DFT results

TaNbO$_{5}$ [No. 26]
functional: GGA-PBE
volume: 17.8 Å³/atom

Pb$_{6}$S$_{3}$Se$_{2}$Te [No. 123], at p = 0.5 GPa
functional: GGA-PBE
volume: 29.8 Å³/atom

Ta$_{3}$VO$_{10}$ [No. 6]
functional: PET-OMat-S (machine-learned potential)
volume: 13.8 Å³/atom

AgCuIn$_{4}$ [No. 97], uniaxial [001] strain of +2%
functional: vdW-DF-C09
volume: 20.9 Å³/atom

ordered Sn$_{0.5}$Si$_{0.5}$O$_{2}$ [No. 216], at p = 1.5 GPa
functional: MACE-MPA-0 (machine-learned potential)
volume: 22.6 Å³/atom

ordered Na$_{0.25}$K$_{0.75}$H [No. 47]
functional: GGA-PBE
volume: 20.9 Å³/atom

ordered Hf$_{0.5}$Zr$_{0.5}$C [No. 166], +1% biaxial strain parallel to (0001)
functional: PET-MAD-S 1.6 (machine-learned potential)
volume: 13.0 Å³/atom

SbTe [No. 194], NiAs-type starting geometry
functional: GGA-PBEsol
volume: 29.4 Å³/atom

CuSbF4 [Cmmm]
functional: PW91
volume: 15.2 Å³/atom

ordered ZnS$_{0.5}$Se$_{0.5}$ [No. 156], -1% biaxial strain parallel to (0001)
functional: GGA-PBE
volume: 21.5 Å³/atom

Ba2FeNbO6 [P4/mmm]
functional: GGA-PBE
volume: 13.8 Å³/atom

Ce$_{2}$CdHgO$_{6}$ [No. 155]
functional: GGA-PBEsol
volume: 15.1 Å³/atom

CuCrOS [No. 6]
functional: GGA-PBEsol
volume: 12.6 Å³/atom

Ag$_{4}$CuNiIn$_{2}$ [No. 25]
functional: MACE-MPA-0 (machine-learned potential)
volume: 17.2 Å³/atom

NaLiTaNbO6 [C2], -2% biaxial strain in the (100) plane
functional: GGA-PBE
volume: 13.0 Å³/atom

HfSn2SiO8 [Cmmm], +1.5% biaxial strain in the (001) plane
functional: GGA-PBEsol
volume: 11.3 Å³/atom

high quartz (SiO$_{2}$), uniaxial [1-100] strain of +0.5%
functional: r²SCAN
volume: 13.7 Å³/atom
experiment: unstrained SiO2 (P6222): volume = 13.23 Å³/atom (diffraction)

LiAu2Sb2 [I4/mmm], at 1.5 GPa
functional: GGA-PBE
volume: 24.8 Å³/atom

w-InN
functional: PET-OMat-S (machine-learned potential)
volume: 16.1 Å³/atom
experiment: volume = 15.39 Å³/atom (diffraction)

tetragonal rutile VO$_{2}$, uniaxial [001] strain of -1%
functional: LDA
remark: doubtful
volume: 9.4 Å³/atom
experiment: unstrained VO2 (P42/mnm): volume = 9.77 Å³/atom (diffraction)

ScPbPI$_{2}$ [No. 187]
functional: LDA
volume: 36.4 Å³/atom

KLaSn$_{2}$O$_{6}$ [No. 38], -2% biaxial strain parallel to (010)
functional: GGA-PBE
volume: 13.5 Å³/atom

Pt$_{2}$Ge [No. 194]
functional: PET-OMAD-S (machine-learned potential)
volume: 15.2 Å³/atom

Ti3Co3Ge2Si [P-6]
functional: GGA-PBEsol
volume: 13.1 Å³/atom